PbFI (P4/nmm): calculated and measured properties

Melting point. Calculations give 637.1 K with DFT (r2SCAN). Experiment gives 432 °C, or 705 K (incongruent).

Lattice constant a. Calculations give 4.204 Å with hybrid DFT (HSE06), 4.224 Å with DFT (PBE), 4.218 Å with DFT (r2SCAN), 4.217 Å with r²SCAN+rVV10, 4.22 Å with rev-vdW-DF2 and 4.159 Å with DFT (PBEsol). Experiment gives 4.237 Å (293 K, diffraction), 4.23 Å and 4.235 Å (PbFCl type).

Lattice constant c. Calculations give 8.943 Å with rev-vdW-DF2, 8.879 Å with r²SCAN+rVV10, 9.929 Å with hybrid DFT (HSE06) and 9.091 Å with DFT (PBEsol). Measurements give 8.81 Å (PbFCl type).

Volume. Calculations give 30.01 Å³/atom with DFT (PBE), 26.3 Å³/atom with r²SCAN+rVV10, 26.4 Å³/atom with vdW-DF3-opt2, 27.69 Å³/atom with r²SCAN+SOC, 26.18 Å³/atom with DFT (PBEsol), 24.72 Å³/atom with DFT-LDA, 25.95 Å³/atom with vdW-DF-cx, 28.35 Å³/atom with LAK, 26.44 Å³/atom with PET-OMAD-S (machine-learned potential), 27.73 Å³/atom with DFT (r2SCAN), 25.28 Å³/atom with HSE06+D3, 29.39 Å³/atom with MACE-MPA-0 (machine-learned potential), 29.15 Å³/atom with hybrid DFT (HSE06) and 26.54 Å³/atom with rev-vdW-DF2. Measurements give 26.33 Å³/atom (293 K, diffraction).